Computed values

We ran PBEsol on a neutral Au vacancy in B2 AuMg (Pm-3m) (32-atom cell, Au-rich) and found that its formation energy E_f is 1.14 eV.
We ran r2SCAN on α-MoSi2 (I4/mmm) and found that its ΔH_f is -0.47 eV atom⁻¹. Experiment gives MoSi2 (I4/mmm) a formation enthalpy of -137.1 kJ/mol (298 K, combustion calorimetry).
We ran PET-OMat-S (machine-learned potential) on Pt9AuHg2P2 (platinum gold mercury phosphide) (No. 8) (dopants on nearby sites) and found that its defect–defect interaction energy (negative if attractive) is 0.411 eV.
We ran PBE on the (11-20) surface plane of Ga3Al2Sb5 (gallium aluminum antimonide) (No. 160) (4.4 Å thick layer) and found that its ionization potential is 4.94 eV.
When a neutral missing Mo atom (next to 3 S and 3 Se) in a sheet of Mo3S4Se2 (relative to the pure elements, supercell of 27 atoms) is calculated with LDA (remark: doubtful: it includes the strain energy of another functional's geometry), the formation energy E_f is 6.81 eV.
When zinc-blende CdSe (No. 216) is calculated with LDA, the cell volume per atom is 27.3 Å3/atom. Experimentally, CdSe (P63mc) has a volume of 28.05 Å³/atom (diffraction).
We ran r2SCAN on an isolated sheet of HfSe3 (hafnium selenide) and found that its ΔH_f is -1.15 eV atom⁻¹.
We ran HSE06@PBE on a (110) film of SnSeS (about 8 Å thick ({100} on the underlying cubic axes), with O for the outermost S) and found that its ionization potential is 6.39 eV.
When the (100) surface of K3AuGe4 (Pmmn) (9.9 Å film) is calculated with PBEsol, the calculated band gap is 0.00 eV.
When neutral interstitial F in InVC2 (indium vanadium carbide) (No. 160) (relative to the pure elements, supercell of 28 atoms) is calculated with PBE (remark: doubtful: it includes the strain energy of another functional's geometry), the formation energy E_f is -0.33 eV.
We ran PBEsol on the (111) surface plane of LuIn3 intermetallic (No. 221) (7.8 Å thick layer) and found that its specific surface energy is 0.86 J/m2.
When NbSe2 (niobium selenide) (No. 194) is calculated with optB88-vdW, the DOS within ~0.2 eV of E_F is 0.870 states/eV per atom.
When the (010) Pt2GeSi surface (No. 11) (7.3 Å thick layer) is calculated with PBEsol, the work function is 4.81 eV.
We ran PBEsol on a neutral native Ga interstitial in MgSc2Ga2 intermetallic (No. 127) (relative to the pure elements, supercell of 30 atoms) and found that its formation energy E_f is 0.48 eV.
We ran HSE06 on CdCl2-type CdBr2 and found that its calculated minimum direct band gap is 4.150 eV. When it is measured, the band gap is 4.47 eV.
We ran HSE06@PBE on the (10-10) surface plane of CsRbCl2 (cesium rubidium chloride) (No. 164) (16.0 Å thick layer) and found that its calculated minimum direct band gap is 5.889 eV.
When BiSbS3 (No. 8) is calculated with MACE-MPA-0+D3(BJ) (machine-learned potential), the cell volume per atom is 24.2 Å3/atom.
When the (110) surface plane of RuRhAl2 intermetallic (No. 123) (8.4 Å thick layer) is calculated with PBEsol, the DOS within ~0.2 eV of E_F is 0.638 states/eV per atom.
We ran HSE06@PBE on a neutral S vacancy (next to 1 Pt and 2 Sn) in SnPtS2Se2 (Pm) (24-atom cell) and found that its calculated widest gap in the density of states around E_F is 1.294 eV and its calculated HOMO-LUMO energy gap ΔE_HL is 1.294 eV.
We ran HSE06@PBE on rhombohedral BiI3 (R-3) and found that its calculated minimum direct band gap is 2.987 eV. When it is measured, the smallest direct gap is 1.96 eV (single crystal, spectroscopic ellipsometry).
We ran PBEsol on InI (C2/c) and found that its calculated widest gap in the density of states around E_F is 0.894 eV and its calculated HOMO-LUMO energy gap ΔE_HL is 0.894 eV.
We ran LDA on Ge at the P position (site 2 of 3) in Nb4AsP3 (No. 8) (+1% biaxial strain in the (001) plane ({101} in the parent tetragonal cell), 1/9 doping) (remark: doubtful) and found that its DOS within ~0.4 eV of E_F is 0.328 states/eV per atom.
We ran RPBE on Fe3CoB2 (iron cobalt boride) (No. 42) (+1.6% (010) epitaxial strain, {110} in tetragonal indexing) and found that its DOS within ~0.4 eV of E_F is 0.736 states/eV per atom, its spin polarization around the Fermi energy is -16.13 % and its largest on-site spin moment is 1.899 Bohr magnetons.
When a neutral missing Ca atom in CaLaAlO4 (calcium lanthanum aluminum oxide) (No. 107) (relative to the pure elements, supercell of 35 atoms) is calculated with PBEsol (remark: doubtful: it includes the strain energy of another functional's geometry), the formation energy E_f is 8.50 eV.
We ran PET-OMat-S (machine-learned potential) on Ga at the Si position (site 1 of 5) in SnSi5C6 (No. 6) (on 1 of 10 sublattice sites) and found that its substitutional energy is 2.02 eV.
When a neutral missing Ge atom (site 2 of 3) in SnGe3Si8 (No. 156) (relative to the pure elements, supercell of 36 atoms) is calculated with PBE (remark: doubtful), the formation energy E_f is 3.23 eV.
When the (100) surface of InGaAlAs3 (Imm2) (8.2 Å film) is calculated with PBEsol, the average nearest-neighbor distance ⟨d_NN⟩ is 2.476 Å, the film thickness t from the outermost nuclear positions is 6.783 Å and the shortest interatomic contact is 2.423 Å.
We ran LDA (VWN) on corundum-type In2O3 (R-3c) and found that its calculated minimum direct band gap is 1.129 eV. As measured, In2O3 (Ia-3) has a band gap of 2.95 eV (ceramic, diffuse reflectance).
We ran PBE on Ti at the Hf position in Cu3Au-type HfIr3 (on 1 of 8 sublattice sites) and found that its substitutional energy is 0.42 eV.
We ran PBE on neutral interstitial F in PtSSe (No. 156) (24-atom supercell) (remark: doubtful) and found that its total spin moment per cell is 0.000 Bohr magnetons and its largest on-site spin moment is 0.000 Bohr magnetons.
When Hg at the Ga position in a sheet of GaSe (gallium selenide) (5.56% Hg-doped, at an in-plane biaxial strain of -1%) is calculated with PBE+D3(BJ), the total spin moment per cell is 0.979 Bohr magnetons and the largest on-site spin moment is 0.085 Bohr magnetons.
We ran r2SCAN on neutral interstitial Cu in SnGeSi (No. 156) (24-atom supercell) and found that its DOS within ~0.4 eV of E_F is 0.114 states/eV per atom.